Calculated properties

compound, space group, system, theory, remark, result, experimental value
trigonal AlGa2P3, "P3m1, No. 156", +2.4% shear strain between [11-20] and [1-100], HSE06@PBE, -, calculated band gap 2.17 eV, -
monoclinic C2CrMoSe2, "P2/m, No. 10", -, SevenNet-0 (machine-learned potential), -, formation energy per atom 0.65 eV/atom, -
orthorhombic HgSSeZn, "Pmm2, No. 25", +1.5% biaxial strain in the (001) plane, r²SCAN, -, energy relative to the unstrained structure 2.021 meV per atom; average in-plane stress (tensile positive) 0.915 GPa, -
hexagonal GeTe (germanium(II) telluride), "P6_3/mmc, No. 194", -, r²SCAN, doubtful, electronic density of states near the Fermi level (within about 0.4 eV) 0.136 states/eV per atom, -
tetragonal SnO2 (tin(IV) oxide), "P4_2/mnm, No. 136", on the lattice of VO2, GGA-PBE, -, calculated band gap 3.13 eV, unstrained SnO2 (phase not stated): band gap = 3.6 eV (macroscopic bulk)
trigonal Mg2O3Zn, "P-3m1, No. 164", +0.8% uniaxial strain along [0001], r²SCAN, -, cell length a 2.987 Å; cell length c 7.364 Å; density 4.728 g/cm3; average distance from each atom to its closest neighbor 2.107 Å; smallest first-neighbour distance of oxygen 2.098 Å; maximum distance from O to its first-shell neighbors 2.139 Å, -
fcc elemental iron, "Fm-3m, No. 225", -, GGA-PBE, not the ground state, mean Fermi velocity ⟨vF⟩ 3.747 10⁵ m/s; spin polarisation near the Fermi level 15.15 %; arithmetic mean of the Voigt and Reuss shear moduli 142.2 GPa; aggregate Young's modulus Y (VRH) 349.9 GPa; C44 187.1 GPa; maximum site-projected spin moment 1.050 μ_B, "Young's modulus = 120 GPa (austenite (fcc), 1185 K, dynamic technique), C44 = 77 GPa (γ (fcc), single crystal, 1428 K, adiabatic, approximate), ordered moment = 0.7 μB (γ (fcc), for Fe, approximate, metastable γ-Fe at low temperature); Fe (Im-3m): shear modulus = 78 GPa (polycrystal, 300 K)"
tetragonal GaIn, "I-4m2, No. 119", -, GGA-PBE, -, electronic density of states near the Fermi level (within about 0.2 eV) 0.514 states/eV per atom; mean Fermi velocity ⟨vF⟩ 12.77 10⁵ m/s, -